Simulation summary

compound; space group; system; method; remark; top optical phonon [cm-1]; experimental value
HfPb2; No. 129; constrained to the HfSb2 lattice; r²SCAN; without LO-TO splitting; 157; -
SbRh3; Pm-3m; -1.2% biaxial strain in the (001) plane; HISS; without LO-TO splitting; 267; -
TaPd; No. 129; -; HISS; without LO-TO splitting; 212; -
SrIrRhO6; P312; -; DFT-LDA; "doubtful; without LO-TO splitting"; 693; -
CdSiF6; No. 148; +1% (10-10) biaxial strain; HSE; without LO-TO splitting; 707; -
Rb2AuF5; No. 123; constrained to the Rb2CuF5 lattice; SevenNet-l3i5 (machine-learned potential); without LO-TO splitting; 555; -
Rh2In2Sn; No. 164; -1.5% (0001) biaxial strain; r²SCAN; without LO-TO splitting; 210; -
MgBe2SeS2; Cc; +2.4% uniaxial strain along [001]; r²SCAN; without LO-TO splitting; 548; -
Cd3S2Se; No. 160; -; r²SCAN; without LO-TO splitting; 292; -
Ge11C; No. 156; -; MACE-MPA-0 (machine-learned potential); without LO-TO splitting; 466; -
ordered Ba0.5Ca0.5S; No. 166; -0.8% (0001) biaxial strain; HSE; without LO-TO splitting; 253; -
HfFeNiSi2; No. 119; -1.6% [001] uniaxial strain; r²SCAN; without LO-TO splitting; 549; -
pyrite-type NiS2; -; -; r²SCAN; without LO-TO splitting; 435; highest zone-centre phonon = 490 cm⁻¹ (Raman)
Mn3Ga; No. 225; -; r²SCAN; "not the ground state; without LO-TO splitting"; 228; -
Zn2GeO4; No. 121; -; PET-OMat-S (machine-learned potential); without LO-TO splitting; 702; Zn2GeO4 (R-3): highest zone-centre phonon = 802 cm⁻¹ (micro-Raman)
Ta2NiIrPt2Zn2; No. 21; -0.8% (001) biaxial strain; CHGNet 0.3.0 (machine-learned potential); without LO-TO splitting; 154; -